Calculated properties

CdHgS2 (space group No. 122), (100) biaxial strain, ε_∥ = +1.5%, ε_⊥ = 0 by RS-DDH -> calculated energy band gap 1.05 eV
Al6Si5 (space group No. 167), (0001) biaxial strain, ε_∥ = -2.4%, ε_⊥ = 0 by DD-RSH-CAM -> calculated energy band gap 0.55 eV
silver aluminium oxide (AgAlO2) (space group No. 194), shear strain of +3.38% between the [11-20] and [0001] directions by PBEsol -> calculated energy band gap 1.52 eV; vs experiment: unstrained AgAlO2 (β, cristobalite type): band gap 2.95 eV
Al3BP3Sb (space group P3m1), at 2 GPa by LDA -> calculated energy band gap 0.00 eV
BaAuO2 (space group No. 194), shear strain of +2.25% between the [0001] and [11-20] directions by MVS -> calculated energy band gap 0.00 eV
La2TaNb3Au4 (space group No. 21) by HSE06 -> calculated energy band gap 0.00 eV
Ga3Al3N5As (space group No. 156) by HSE06 -> calculated energy band gap 0.00 eV
PtCu3Al4 (space group No. 123) by SOGGA -> calculated energy band gap 0.00 eV
niobium(II) oxide (NbO) (space group No. 221), at p = 10 GPa by HSE06 -> calculated energy band gap 0.00 eV; vs experiment: NbO (NaCl type, Pm-3m) at ambient pressure: band gap 0 eV (a metal, no gap)
Pd3CuSn2 (space group No. 123) by HSE06 -> calculated energy band gap 0.00 eV
CdHgTe2 (space group P-4m2), 4 + 4 superlattice by HSE06 -> calculated energy band gap 0.57 eV
Zr2TiCu (space group P4/mmm), +3% biaxial strain in the (100) plane, other dimensions held by HSE06 -> calculated energy band gap 0.00 eV
KLiMgTe2 (space group No. 119) by N12-SX -> calculated energy band gap 3.13 eV
platinum diarsenide (PtAs2) (space group No. 15) by HSE06 -> calculated energy band gap 1.23 eV; vs experiment: PtAs2 (Pa-3): band gap 0.55 eV
α-stannous selenide (space group No. 62), uniaxial strain ∥ [100]: +1.6% by HSE06 -> calculated energy band gap 1.02 eV; vs experiment: unstrained SnSe (Pnma): band gap 0.9 eV (approximate)
Ag2CdSiS4 (space group Pmn21), +3.6% shear strain between [010] and [100] by GLLB-SC -> calculated energy band gap 2.39 eV; vs experiment: unstrained Ag2CdSiS4 (Pmn21): band gap 2.56 eV (powder, diffuse reflectance)
Hf2SnS3Se3 (space group No. 156), (0001) biaxial strain, ε_∥ = +3%, ε_⊥ = 0 by r2SCAN -> calculated energy band gap 0.78 eV
K2BiIO6 (space group No. 225) by HSE06 (remark: doubtful: two programs disagree under PBEsol) -> calculated energy band gap 2.37 eV
LiScBr4 (space group P2/m) by HSE06+D3 -> calculated energy band gap 3.67 eV
Y4Se3S3 (space group No. 26) by r2SCAN -> calculated energy band gap 1.03 eV
BaZnBO3F (space group No. 174), +1% isotropic strain within the (11-20) plane by HSE06 -> calculated energy band gap 5.41 eV; vs experiment: unstrained BaZnBO3F (P-6): optical gap 5.56 eV (UV cut-off)
RbKCa2As2 (space group P4mm) by r2SCAN -> calculated energy band gap 1.80 eV
ZrTaRh2 (space group No. 123) by HSE06 -> calculated energy band gap 0.00 eV
NiPdAg2O4 (space group P2/m) by HSE06 -> calculated energy band gap 1.06 eV
Be4SeTe3 (space group P-4m2), at 4 GPa by PBEsol -> calculated energy band gap 1.58 eV
Sr3Al (space group No. 123) by HSE06 -> calculated energy band gap 0.00 eV
tantalum(III) nitride (TaN) (space group No. 189), at p = 4 GPa by vdW-DF3-opt2 -> calculated energy band gap 0.00 eV; vs experiment: TaN (ε, hexagonal, P-62m) at ambient pressure: band gap 0 eV (a metal, no gap)
Li2ZnSiS4 (space group No. 121) by RS-DDH -> calculated energy band gap 4.46 eV; vs experiment: Li2ZnSiS4 (orthorhombic): band gap 3.9 eV
Cd4SSe3 (space group No. 31), at p = 3 GPa by OFR2 -> calculated energy band gap 0.97 eV
BaSr2TiSn2O9 (space group No. 156) by HSE06 -> calculated energy band gap 4.73 eV
tungstia (WO3) (space group No. 57), under uniaxial strain of +1.5% in the [100] direction, other dimensions fixed by HSE06 -> calculated energy band gap 2.67 eV; vs experiment: unstrained WO3 (P21/c): band gap 2.8 eV (approximate)
SrMgAsBr (space group No. 129), cell parameters taken from BaMgAsBr by PBE0-1/3 -> calculated energy band gap 2.82 eV